AuSn2Sb (space group C2/m, monoclinic) by HSE06 hybrid DFT => theoretical band gap 0.0 eV
SrS2 (space group I4/mcm) by HSE06 hybrid DFT => theoretical band gap 2.4 eV; vs lab value: SrS2 (C2/c): band gap = 2.47 eV (nanostructure, diffuse reflectance)
SrPdH6 (space group R-3m) by MACE-MPA-0 (machine-learned potential) (remark: without LO-TO splitting) => top optical phonon 1915 cm-1
PtAu2 (space group P-3m1, trigonal) by DFT (PBEsol) => volume 16 Å³/atom
TiSi3C4 (space group Pmm2, orthorhombic), -0.5% (001) biaxial strain by MS1 => energy relative to the unstrained cell 0.642 meV/atom, mean in-plane stress, positive in tension -1.779 GPa
KAcPH (space group P4/nmm) by HSE06 hybrid DFT => energy of formation -0.7 eV/atom
Ir2NiAgAl4 (space group Cmmm, orthorhombic) by DFT (PBEsol) => elastic Debye temperature 360.4 K
Al4SiGe3P4 (space group Cm, monoclinic) by HSE06 hybrid DFT => volume 21 Å³/atom
Ba2Rh4Ga2AsP (space group Amm2, orthorhombic) by HSE06 hybrid DFT => theoretical band gap 0.0 eV
RbLiHgF6 (space group P312, trigonal) by DFT-LDA => density of states within about 0.2 eV of the Fermi level 1.102 states/eV per atom
Ag2Al2STeSe2 (space group C2, monoclinic) by DFT (PBEsol) => lowest optical phonon at the zone centre (negative if imaginary) 27.15 cm⁻¹
TiV2WN4 (space group P3m1) by DFT (PBEsol) (remark: doubtful) => resistivity from phonons at 300 K (in the basal plane) 28.18 μΩ cm, resistivity from phonons at 300 K (along c) 840.8 μΩ cm, electron-phonon coupling constant λ 0.302, electrons' mean free path at 300 K 8.059 nm
SrCaO2 (space group P4/mmm, tetragonal), at p = 4 GPa by r2SCAN meta-GGA => lattice constant a 3.500 Å, lattice constant c 4.946 Å, density 4.377 g/cm³, mean distance to the nearest neighbour 2.473 Å, shortest distance from O to its first shell of neighbours 2.473 Å, longest distance from O to its first shell of neighbours 2.475 Å
NaS (space group P-6m2) by HSE06 hybrid DFT => volume 23 Å³/atom; vs lab value: NaS (R-3m): volume = 26.23 Å³/atom (diffraction)
GaO (space group Imm2), +0.5% uniaxial strain along [010] by revPBE0 => theoretical smallest direct gap 3.577 eV
MgZr3N (space group Pmmm, orthorhombic), at p = 4 GPa by MACE-MPA-0 (machine-learned potential) => lowest optical phonon at the zone centre (negative if imaginary) 105.8 cm⁻¹
Sr2Li2HfSe5 (space group C2/m, monoclinic) by MACE-MPA-0+D3(BJ) (machine-learned potential) => energy of formation -1.7 eV/atom
AuSbS3 (space group Cmc2_1, orthorhombic) by DFT-LDA (remark: doubtful: it relaxed to a cell whose proportions differ from the given one's by over 8%) => energy of formation -0.2 eV/atom
ZrNbO4F (space group P222_1, orthorhombic) by TM => energy of formation -3.1 eV/atom
La2O2Se (space group I4/mmm), +0.5% biaxial strain in the (001) plane by r2SCAN meta-GGA => energy relative to the unstrained cell 0.512 meV/atom, mean in-plane stress, positive in tension 0.896 GPa
K2NbO3F (space group I4mm, tetragonal) by r2SCAN+D3(BJ)-ATM (remark: doubtful: it includes the strain energy of another functional's geometry) => energy of formation -2.9 eV/atom
TaAl (space group Cmcm) by r2SCAN meta-GGA => lowest optical phonon at the zone centre (negative if imaginary) 62.75 cm⁻¹
V2Mo (space group P-3m1, trigonal) by PET-MAD-S 1.6 (machine-learned potential) => volume 14 Å³/atom
Pd3Sn (space group Pmmn) by optB88-vdW => density of states within about 0.2 eV of the Fermi level 0.388 states/eV per atom